Computed values

The (110) surface of chalcopyrite CuInSe2 (I-42d) (6.1 Å film) was studied in DFT-LDA, where its ionization potential equals 5.29 eV. Experimentally, CuInSe2 (I-42d) has an ionisation energy of 5.65 eV (single crystal, (011) face, photoelectron spectroscopy).
PtNi₂CuAl₆ (P3m1) was studied in PET-OMat-S (machine-learned potential), where its shear modulus (Hill average) equals 74.53 GPa, its Young's modulus (Hill average) equals 187.1 GPa, its elastic constant C11 equals 219.1 GPa, its elastic constant C12 equals 85.41 GPa, its elastic constant C13 equals 66.15 GPa and its elastic constant C33 equals 274.0 GPa.
A neutral vacant N site in Zr₂N (P4₂/mnm) (24-atom cell, Zr-rich) was studied in SevenNet-0 (machine-learned potential), where its formation energy equals -0.44 eV.
Within HSE, a neutral Ga-on-Al antisite in InGa2AlAs4 (Pm) (32-atom cell) (remark: doubtful) is found to have a calculated widest gap near the Fermi level of 0.797 eV.
Within PBE+D3(BJ), Se (P3₁21) is found to have a volume of 24.4 Å³/atom. When it is measured, the volume is 27.10 Å³/atom (diffraction).
A P substitutional in a sheet of C (1 in 32) was studied in r²SCAN, where its ionization potential equals 4.64 eV.
Within GGA-PBEsol, a (010)-oriented surface of ZnSnAsP (Cc) (8.1 Å film) is found to have an electron affinity of 4.49 eV.
Within r²SCAN, a (100)-oriented surface of ZrGeO₄ (C2/m) (16.9 Å film) is found to have an ionization potential of 7.00 eV.
The (010) surface of In2Sn (C2/m) (5.0 Å film) was studied in GGA-PBEsol, where its surface energy equals 0.50 J/m2.
Within GGA-PBE, a neutral Si vacancy (site 1 of 4) in HfTiSi4 (Amm2) (30-atom cell) is found to have a density of states within about 0.4 eV of the Fermi level of 0.295 states/eV per atom.
A (11-20)-oriented surface of ordered Ga₀.₂Al₀.₈Sb (R3m) (6.5 Å film) was studied in r²SCAN, where its mean distance to the nearest neighbour equals 2.658 Å, its distance between the film's outermost nuclei equals 4.872 Å and its shortest distance between two atoms equals 2.637 Å.
A (010)-oriented surface of LiMg₂Sn (Cm) (4.9 Å film) was studied in DFT-LDA, where its surface energy equals 0.69 J/m2.
Within r²SCAN, ordered Sn₀.₅Si₀.₅O₂ (P2) is found to have an electron effective mass of 0.55 m_e.
Within GGA-PBE, RbLi₂H₃ (P-3m1) is found to have a volume of 13.5 Å³/atom.
Within r²SCAN, the (100) surface of Mg5ZnO6 (C2/m) (12.7 Å film) is found to have an electron affinity of 1.39 eV.
Ta2Se8I (I422) was studied in GGA-PBEsol, where its volume equals 25.8 Å³/atom.